Simulation summary

At the SevenNet-0 (machine-learned potential) level, a (110)-oriented surface of CoMnNiPd in Pmm2 (6.5 Å thick layer) shows a surface formation energy of 1.19 J/m2.

At the PBE level, AuPdSn2 in P-3m1 shows a length of lattice vector a of 4.236 Å, a c of 5.674 Å, a mass density of 10.19 g/cm³, a mean nearest-neighbor separation of 2.797 Å and a shortest nearest-neighbor distance of 2.783 Å.

According to PBEsol, a (010)-oriented surface of AlIn3N6Sc2 in C2/m (4.8 Å thick layer) has a calculated energy band gap of 0.00 eV.

According to PET-OMat-S (machine-learned potential), a neutral Hg interstitial in CdHg2SeTe2 in P3m1 (24-atom cell, from the pure elements) has a formation energy of 1.14 eV.

At the PBE level, a neutral Si vacancy in MnSiO4 in Cmmm (36-atom cell) shows an avg. 1NN radial relaxation around the defect (+ outward, − inward) of 0.177 Å and a maximum displacement of a host atom from its unrelaxed position of 0.234 Å.

At the PBEsol level, a (11-20)-oriented surface of N2TaW in P3m1 (6.1 Å thick layer) shows an ionization energy of 3.96 eV.

Experiment gives O4TiZr (alloy, Pbcn) a band gap of 3.65 eV (diffuse reflectance at room temperature). At the PBEsol level, O4TiZr in I-4m2 shows a calculated smallest direct gap of 2.469 eV.

Measurements on the (111) surface of Rh (Fm-3m) find a work function of 5.6 eV ((111) face). At the PBEsol level, a (111)-oriented surface of Rh (6.6 Å thick layer) shows an electron work function of 5.19 eV.